B1 strontium selenide | PBE | volume 31 Å³ per atom; vs experimental value: volume 30.23 Å³/atom (diffraction)
rocksalt sodium bromide | r2SCAN | hole mass (harmonic mean over directions) 1.014 m_e
LiNiBC (P4/nmm, #129), fixed YNiBC cell | r2SCAN | density of states within about 0.2 eV of the Fermi level 0.698 states/eV per atom
8H-silicon carbide (P6<sub>3</sub>mc, #186), initial symmetry P63mc, configuration 1 | r2SCAN (remark: doubtful: it includes the strain energy of another functional's geometry) | formation energy -0.4 eV per atom; vs experimental value: SiC (3C, F-43m): formation enthalpy -66.9 kJ/mol (300 K)
zincblende beryllium telluride | PBEsol | hole mass (harmonic mean over directions) 0.275 m_e | shear modulus (Hill average) 40.69 GPa | Young's modulus (Hill average) 99.66 GPa | elastic constant C11 99.96 GPa | elastic constant C12 40.53 GPa; vs experimental value: BeTe (F-43m): C11 89 GPa (film, Raman frequencies of folded acoustic phonons)
A-type lanthana, under biaxial strain of +2.4% in the (0001) plane | PBEsol | energy relative to the unstrained cell 12.25 meV/atom | mean in-plane stress, positive in tension 5.071 GPa
fcc platinum, at 20 GPa | GFN1-xTB (tight binding) | volume 16 Å³ per atom; vs experimental value: Pt (Fm-3m) at ambient pressure: volume 15.09 Å³/atom (diffraction)
CuAl2-type AgIn<sub>2</sub>, at 1 GPa | PBEsol | density of states within about 0.2 eV of the Fermi level 0.385 states/eV per atom | Drude plasma energy (mean over directions) 8.226 eV | Drude plasma energy (in the basal plane) 8.377 eV | Drude plasma energy (along c) 7.915 eV | resistivity times mean free path, ρλ (mean over directions) 9.314 10⁻¹⁶ Ω m² | resistivity times mean free path, ρλ (in the basal plane) 9.100 10⁻¹⁶ Ω m²
tetragonal magnesium fluoride, at 6 GPa | HSE06 | calculated band gap 9.8 eV; vs experimental value: MgF2 (P42/mnm) at ambient pressure: optical gap 11.8 eV (single crystal)
AuGa<sub>2</sub> (Fm-3m, #225) | PBEsol | lattice constant a 6.087 Å | density 9.906 g/cm³ | mean distance to the nearest neighbour 2.636 Å | mean distance from Ga to its 4 nearest neighbours 2.636 Å; vs experimental value: a = 6.07 Å (fluorite type (C1))
Ti<sub>2</sub>VCN<sub>2</sub> (P3m1, #156) | r2SCAN | resistivity times mean free path, ρλ (along c) 10.85 10⁻¹⁶ Ω m²
gallium trichloride (R-3c, #167) | PBEsol | volume 21 Å³ per atom; vs experimental value: GaCl3 (C2/m): volume 29.31 Å³/atom (diffraction)
TiAl<sub>2</sub>Ru<sub>3</sub> (P4/mmm, #123) | r²SCAN+SOC | density of states within about 0.2 eV of the Fermi level 0.628 states/eV per atom
cubic Laves phase MgCu<sub>2</sub> | PBEsol (remark: without LO-TO splitting) | highest zone-center phonon 314 cm⁻¹
TaWTiRu (F-43m, #216) | PBEsol | phonon-limited resistivity at 300 K 9 μΩ cm
B3 beryllium sulfide, under uniaxial strain of +3% in the [111] direction | PBEsol on HSE06 bands with spin–orbit coupling | electron mobility at 300 K (mean over directions) 477.0 cm²/(V s) | electron mobility at 300 K (along the stress) 484.2 cm²/(V s) | electron mobility at 300 K (across the stress, on average) 473.3 cm²/(V s) | hole mobility at 300 K (mean over directions) 169.7 cm²/(V s) | hole mobility at 300 K (along the stress) 70.05 cm²/(V s) | hole mobility at 300 K (across the stress, on average) 219.6 cm²/(V s)
antifluorite Li2Te (Fm-3m), at 3 GPa | PBEsol+D3(BJ) | volume 19 Å³ per atom; vs experimental value: Li2Te (Fm-3m) at ambient pressure: volume 22.93 Å³/atom (diffraction)
hexagonal hafnium diboride, at 2.5 GPa | PBE | resistivity times mean free path, ρλ (along c) 22.62 10⁻¹⁶ Ω m²
MgZnSe2 (R3m) | r²SCAN+D3(BJ) | hole mass (harmonic mean over directions) 0.380 m_e
L12 PdCu3 (Pm-3m), +0.8% biaxial strain in the (001) plane | r2SCAN (remark: without LO-TO splitting) | highest zone-center phonon 242 cm⁻¹
zincblende aluminum phosphide (F-43m, #216), at 1.5 GPa | PBE | volume 21 Å³ per atom
rock-salt ZrN (Fm-3m), +2.4% biaxial strain in the (001) plane | PBE | resistivity times mean free path, ρλ (in the basal plane) 7.146 10⁻¹⁶ Ω m² | resistivity times mean free path, ρλ (along c) 6.626 10⁻¹⁶ Ω m² | energy relative to the unstrained cell 22.52 meV/atom | mean in-plane stress, positive in tension 11.82 GPa
sodium hexafluorophosphate (Fm-3m, #225), under biaxial strain of +3% in the (001) plane | vdW-DF-C09 | calculated smallest direct gap 6.880 eV
niobium (Im-3m, #229), under uniaxial strain of -1% in the [110] direction | r2SCAN | calculated band gap 0.0 eV; vs experimental value: unstrained Nb (Im-3m): band gap 0 eV (a metal, no gap)